{"formula": "C2H6N10S2", "sg": "P-1, no. 2", "case": "P = 1.5 GPa", "xc": "r2SCAN+D3(BJ)", "remark": "without LO-TO splitting", "highest optical phonon frequency at Γ [cm^-1]": 3120}
{"formula": "ordered Au4AgIn0.5Ga0.5", "sg": "P2/m, no. 10", "xc": "DFT-PBEsol", "D_calc [g/cm3]": 15.97, "average nearest-neighbor distance ⟨dNN⟩ [angstrom]": 2.817}
{"formula": "V4NiCoSe8", "sg": "P-1, no. 2", "case": "P = 5 GPa", "xc": "DFT (r2SCAN)", "a-axis length [angstrom]": 6.515, "unit cell dimension b [angstrom]": 6.673, "lattice constant c [angstrom]": 6.704, "D_calc [g/cm3]": 6.976, "average nearest-neighbor distance ⟨dNN⟩ [angstrom]": 2.402, "shortest Ni–X distance (X in the first shell) [angstrom]": 2.406}
{"formula": "AlCs2H5", "sg": "P4/mmm, no. 123", "xc": "mBEEF", "calculated bandgap [eV]": 2.4}
{"formula": "orthorhombic Bi2Se3", "sg": "Pnma", "case": "+0.75% shear strain between [010] and [001]", "xc": "hybrid DFT (HSE06)", "calculated bandgap [eV]": 1.5, "measured": "unstrained Bi2Se3 (phase not stated): band gap 0.3 eV (direct)"}
{"formula": "Ba3Sc2Bi4", "sg": "C2/m", "case": "-0.75% biaxial strain in the (100) plane", "xc": "DFT-PBEsol", "remark": "doubtful: the gap is so narrow that the bands may be inverted", "me* [m₀]": 1.19}
{"formula": "MgLa2Co2", "sg": "Cmmm", "xc": "DFT (r2SCAN)", "net magnetic moment μ [Bohr magnetons per atom]": 0.4}
{"formula": "SnAlCo4Mn2", "sg": "R-3m, no. 166", "xc": "PBEsol+DMFT", "maximum dynamically screened moment of a d shell in the paramagnetic state [μB]": 3.425, "highest instantaneous on-site magnetic moment of the d electrons [μB]": 3.605}
{"formula": "Zr2Pt2O", "sg": "P4/mmm, no. 123", "xc": "DFT (LDA)", "C33 [GPa]": 346.4, "C44 [GPa]": 59.36, "νH": 0.369, "polycrystalline P-wave velocity [km/s]": 4.809, "transverse sound velocity vt of the polycrystalline aggregate [km/s]": 2.193, "Debye temperature from elastic wave velocities [K]": 296.8}
{"formula": "Mo3B4", "sg": "Immm, no. 71", "case": "in the unit cell of Cr3B4", "xc": "hybrid DFT (HSE06)", "mean density of states in a window of roughly ±0.2 eV centred on EF [states/eV per atom]": 0.257}
{"formula": "PbGaKS4", "sg": "I-4, no. 82", "xc": "PBEsol+D3(BJ)", "GH [GPa]": 9.09, "E_VRH [GPa]": 23.60, "C11 [GPa]": 41.04, "C12 [GPa]": 11.92, "C13 [GPa]": 12.80}
{"formula": "Zr5Se8", "sg": "R-3m", "case": "on the lattice of Zr5S8", "xc": "WC", "mean density of states in a window of roughly ±0.4 eV centred on EF [states/eV per atom]": 0.385}
{"formula": "AuSr2O2I", "sg": "R-3m, no. 166", "xc": "DFT-PBEsol", "GH [GPa]": 17.72, "E_VRH [GPa]": 47.46, "C11 [GPa]": 80.32, "C12 [GPa]": 41.63, "C13 [GPa]": 29.63}
{"formula": "Al3GaMn", "sg": "Imma, no. 74", "case": "biaxial ε∥ = +0.75%, (001) plane", "xc": "DFT-PBEsol", "a-axis length [angstrom]": 4.921, "unit cell dimension b [angstrom]": 9.711, "lattice constant c [angstrom]": 6.422, "D_calc [g/cm3]": 4.449, "average nearest-neighbor distance ⟨dNN⟩ [angstrom]": 2.444, "shortest Al–X distance (X in the first shell) [angstrom]": 2.433}
{"formula": "CaRhFeAsP", "sg": "Imm2", "case": "+0.75% shear strain between [010] and [001]", "xc": "hybrid DFT (HSE06)", "mean density of states in a window of roughly ±0.2 eV centred on EF [states/eV per atom]": 0.287}
{"formula": "Fe2Si", "sg": "P-3m1", "xc": "LDA+SOC", "net magnetic moment μ [Bohr magnetons per atom]": 0.6}
{"formula": "Pd2Fe5Cr", "sg": "I4/mmm, no. 139", "case": "in the unit cell of CrFe5Cu2", "xc": "DFT (r2SCAN)", "remark": "doubtful", "mean density of states in a window of roughly ±0.2 eV centred on EF [states/eV per atom]": 0.717, "degree of spin polarisation around EF [%]": -43.15, "maximum atom-resolved spin moment [μB]": 3.091, "orbital moment of the most magnetic element [μB]": 0.054}
{"formula": "Sn5Se6", "sg": "R-3m", "xc": "rev-vdW-DF2", "enthalpy of formation [eV per atom]": -0.4}
{"formula": "Zr5SSe9", "sg": "P3m1", "case": "at 3 GPa", "xc": "HSE06+D3", "mean atomic volume [A^3/atom]": 23}
{"formula": "FePt2Pd", "sg": "Pmmm", "xc": "vdW-DF-cx", "net magnetic moment μ [Bohr magnetons per atom]": 0.9}
{"formula": "C20H24N4O10", "sg": "P-1", "xc": "r2SCAN+D3(BJ)", "remark": "doubtful: the cell isn't fully relaxed", "mean atomic volume [A^3/atom]": 9, "measured": "volume 9.40 Å³/atom (90 K, diffraction)"}
{"formula": "ordered MgGa0.5Al1.5O4", "sg": "R3m, no. 160", "xc": "hybrid DFT (HSE06)", "enthalpy of formation [eV per atom]": -2.9}
{"formula": "SnTl2F6", "sg": "Fm-3m, no. 225", "xc": "DFT-PBEsol", "B0 [GPa]": 21}
{"formula": "Ga5As4Sb", "sg": "R-3m", "xc": "DFT (LDA)", "calculated bandgap [eV]": 0.0}